[r²SCAN] trigonal Mo3N3H (P321): V/N = 9.6 Å³ per atom
[LDA] cubic Sc3HfC3 (I4132): modulus of rigidity = 93 GPa, Young's modulus = 226 GPa
[r²SCAN+rVV10] monoclinic Rb2Mo3Tc3Sb3Se3 (Pm), no spin: calculated smallest valence-to-conduction band separation at the same k-point = 0.09 eV
[r²SCAN] ScH2I (P21/c), (100) surface: surface energy per unit area = 0.03 J/m²
[r²SCAN] tetragonal V5Cr2Hg2 (I4/mmm): D_calc = 9.18 g/cm^3, crystal binding energy relative to isolated atoms = 3.36 eV/atom, DOS at EF = 0.944 per eV per atom
[r²SCAN+rVV10] γ-tin nitride: D_calc = 7.47 g/cm^3, crystal binding energy relative to isolated atoms = 4.24 eV/atom [observed: density = 7.42 g/cm³ (γ, spinel)]
[r²SCAN] triclinic Na7Be8MnSiO4(AsO4)7 (P1), (101) facet: surface energy per unit area = 0.73 J/m²
[r²SCANh] tetragonal Cu24PaAs7S32 (P-42m): net magnetization = 0.00 μB/atom
[r²SCAN+rVV10] monoclinic K2MgSiS4 (C2): net magnetization = 0.00 μB/atom
[r²SCAN] Ac2O2Te (P-3m1): E_form = -3.17 eV/atom
[HSE06+D3] KInS2 (C2/c): E_form = -1.13 eV/atom
[r²SCAN] monoclinic Nb5As2Se2 (C2/m): V/N = 18.9 Å³ per atom
[DD-RSH-CAM with spin-orbit coupling] trigonal LiAg5Br6 (P3m1): calculated VBM–CBM gap = 3.64 eV
[HSE06] BiSiTe3 (R-3): calculated VBM–CBM gap = 1.24 eV [observed: band gap = 0.25 eV (infrared absorption edge)]
[HSE06] orthorhombic KCuNpS3 (Cmcm): V/N = 24.1 Å³ per atom [observed: volume = 23.42 Å³/atom (296 K, diffraction)]
[DD-r²SCANH with spin-orbit coupling] Sr4CuSbTe3 (P63/mmc): DD-r2SCANH minimum direct gap minus fundamental gap = 0.76 eV
[r²SCAN] rhombohedral Pd5Pb (R-3m): net magnetization = 0.00 μB/atom
[the study of a defect (r²SCAN+rVV10, against HSE06's band edges, with one trapped carrier's self-interaction removed)] tetragonal ZnBeS2 (I-42d), P atom occupying a S lattice site (P_S): ΔHf of the defect at EF = E_VBM + Eg/2 in its most favorable growth limit = 0.77 eV
[r²SCAN] orthorhombic polonium dioxide (Pbca): E_form = -1.09 eV/atom [observed: PoO2 (Fm-3m): formation enthalpy = -60 kcal/mol (298 K)]
[RPBE] orthorhombic Th3AsSe2 (Immm) (remark: +2.86 eV on another face): C adsorption energy (RPBE) = 1.14 eV
[r²SCAN] cubic Zr3InC (Pm-3m): bulk modulus B = 140 GPa
[r²SCAN+rVV10] BiMnSbS4 (Cmc21), (130) surface: surface energy per unit area = 0.49 J/m²
[r²SCAN+U] murdochite-type Ni6MnO8: E_form = -1.37 eV/atom
[r²SCAN] trigonal CsCaAu2As2 (P-3m1): E_form = -0.74 eV/atom